Formula  Symmetry  System  Method  Remark  Average volume per atom [Å³/atom]  experimental value
fcc titanium  -  -  PBEsol  -  16.6  Ti (P63/mmc): volume 17.66 Å³/atom (diffraction)
ordered Cd0.25Hg0.25Zn0.5Se0.5Te0.5  Pmm2  2 + 2 superlattice  PBEsol  -  28.0  -
ordered AgTa0.5Nb0.5O3  R32  2 + 2 superlattice  r2SCAN  -  12.1  -
TmFe2SiGe  I4mm  1 + 1 superlattice  PBE  -  15.5  -
NbMoSe2S2  Cm  1 + 1 superlattice  optB88-vdW  -  20.4  -
ordered Mg0.25Cd0.5Zn0.25Te  Cm  -  PBE  -  34.1  -
Pd2Fe2CoPtNi2  Pmmm  1 + 1 superlattice  PBE  -  13.0  -
GaB2N3  P3m1  -  PBEsol  -  7.6  -
2H delafossite copper indium oxide  -  -  PBE  -  14.3  CuInO2 (R-3m): volume 13.60 Å³/atom (diffraction)
CuPt-ordered InAs0.5Sb0.5  -  -  AM05  -  32.1  -
Cd2MnNiO4  P3m1  2 + 2 superlattice  MACE-MPA-0 (machine-learned potential)  not the ground state  15.0  -
Mn2NiCuSb2  P-4m2  -  SevenNet-0 (machine-learned potential)  -  18.2  -
C15 HfNi2  -  -  PET-OMat-S (machine-learned potential)  -  13.7  volume 13.72 Å³/atom (diffraction)
RuPtNi2Si4  Pm  1 + 1 superlattice  PET-OMat-S (machine-learned potential)  -  13.4  -
SbAsFeGaO6  R3  2 + 2 superlattice  MACE-MPA-0 (machine-learned potential)  not the ground state  13.8  -
TaTiNb2Re4  P21/m  2 + 2 superlattice  PBEsol  -  15.6  -
TaWN  R-3m  4 + 4 superlattice  PET-OMat-S (machine-learned potential)  -  12.8  -
CdNiO2  P3m1  -  LDA  -  12.7  -
ordered Sn0.25Si0.5Ge0.25O2  P-4m2  1 + 1 superlattice  SevenNet-l3i5 (machine-learned potential)  -  20.8  -
CuPt  P4/mmm  3 + 3 superlattice  PBE  -  13.8  -
AgCuIn2Se4  I-4  -  LDA  -  24.7  -
Ca3Pb  Pm-3m  -  PBEsol  -  31.1  -
ZnSnSbAs  P-4  2 + 2 superlattice  PBEsol  -  28.0  -
WRe3  P-6m2  -  PBEsol  -  14.9  -